Calculations on hexagonal VRe₂N₂ [P6₃/mmc, no. 194] with r2SCAN meta-GGA yield a volume of 10.3 Å³/atom.

Calculations on cubic Na₂CaSi [F4̄3m, no. 216] with r2SCAN meta-GGA yield a volume of 24.3 Å³/atom.

Calculations on hexagonal Ta₄GaC₃ [P6₃/mmc, no. 194] with r2SCAN meta-GGA yield a volume of 12.7 Å³/atom.

With r2SCAN meta-GGA, we obtain for Ta4Sn2C3 [P-3m1] a volume of 15.9 Å³/atom.

Calculations on monoclinic Se₄₈S₇ [C2, no. 5] with HSE06 hybrid DFT yield a volume of 34.6 Å³/atom.

Calculations on orthorhombic Be₃SeS₂ [Pmc2₁, no. 26] with HSE06 hybrid DFT yield a volume of 15.2 Å³/atom.

Calculations on orthorhombic magnesium thioindate [Pnma, no. 62] with r²SCAN+rVV10 yield a volume of 22.1 Å³/atom. Measurements on MgIn2S4 (Fd-3m) find a volume of 21.80 Å³/atom (diffraction).

Calculations on phase II caesium nitrate with r²SCAN+rVV10 yield a volume of 16.8 Å³/atom. As measured, it has a volume of 18.00 Å³/atom (diffraction).

With r²SCAN+rVV10, we obtain for trigonal Al₈Cr₃Te₁₆ [P3̄m1, no. 164] a volume of 30.4 Å³/atom.

With r2SCAN meta-GGA, we obtain for monoclinic Hf₃CrC₃ [Cm, no. 8] a volume of 13.4 Å³/atom.

Calculations on TlErZnS3 [Cmcm] with r²SCAN+rVV10 yield a volume of 23.6 Å³/atom.

Calculations on monoclinic Cu₂Si₄O₉ [P2₁/c, no. 14] with r²SCAN+U+rVV10 yield a volume of 14.2 Å³/atom.

With r2SCAN meta-GGA, we obtain for rhombohedral Ca₄SnSe₂S₃ [R3̄m, no. 166] a volume of 24.7 Å³/atom.

With r2SCAN meta-GGA, we obtain for tetragonal CaTiN₂ [I4̄2d, no. 122] a volume of 14.3 Å³/atom. In the lab, CaTiN2 (Pmmn) shows a volume of 13.41 Å³/atom (293 K, diffraction).

With r²SCAN+rVV10, we obtain for hexagonal ordered Sn₀.₁₂₅Si₀.₈₇₅ [P6₃mc, no. 186] a volume of 21.6 Å³/atom.

Calculations on cubic Mn₂CoAl [F4̄3m, no. 216] with r2SCAN meta-GGA yield a volume of 12.4 Å³/atom.

Calculations on BaSc4Ru3Ge [P4/nmm] with r2SCAN meta-GGA yield a volume of 20.5 Å³/atom.

Calculations on TcSn15Ge31Si16O [P1] with HSEsol yield a volume of 23.6 Å³/atom.

Calculations on orthorhombic LaCu₃SeS₂ [Pnma, no. 62] with HSE06+D3 yield a volume of 17.4 Å³/atom.

With r2SCAN meta-GGA, we obtain for MgZnZrSiN4 [Pc] a volume of 12.1 Å³/atom.

Calculations on orthorhombic Ni₅Si₃ [Pmmn, no. 59] with r2SCAN meta-GGA yield a volume of 10.8 Å³/atom.

Calculations on tetragonal Ag₂₀Bi₃TcF₃₂ [I4̄, no. 82] with r2SCAN meta-GGA yield a volume of 13.9 Å³/atom.

Calculations on tetragonal NaSrPdAlS₄ [I4̄, no. 82] with HSE06 hybrid DFT yield a volume of 21.4 Å³/atom.

With r2SCAN meta-GGA, we obtain for BaGa12O19 [P63mc] a volume of 10.5 Å³/atom.

Calculations on monoclinic Na₂BiCu₄O₈ [P2/c, no. 13] with r2SCAN meta-GGA yield a volume of 12.7 Å³/atom.

Calculations on trigonal Zr₄H [P3m1, no. 156] with r2SCAN meta-GGA yield a volume of 19.5 Å³/atom.

With r2SCAN meta-GGA, we obtain for trigonal Hf₂TaC₂Te [P3̄m1, no. 164] a volume of 15.3 Å³/atom.

With HSE06 hybrid DFT, we obtain for monoclinic CaLaAlGeN₄ [P2₁, no. 4] a volume of 13.5 Å³/atom.

Calculations on tetragonal CuGaSnS₄ [I4̄, no. 82] with HSE06 hybrid DFT yield a volume of 22.2 Å³/atom.

Calculations on trigonal KZr₂N₃ [P3̄m1, no. 164] with HSE06 hybrid DFT yield a volume of 14.1 Å³/atom.

With HSE06 hybrid DFT, we obtain for rhombohedral Ni₂FeSbO₆ [R3, no. 146] a volume of 10.5 Å³/atom.

Calculations on orthorhombic BaIn₂Te₄ [Cccm, no. 66] with r²SCAN+rVV10 yield a volume of 37.8 Å³/atom.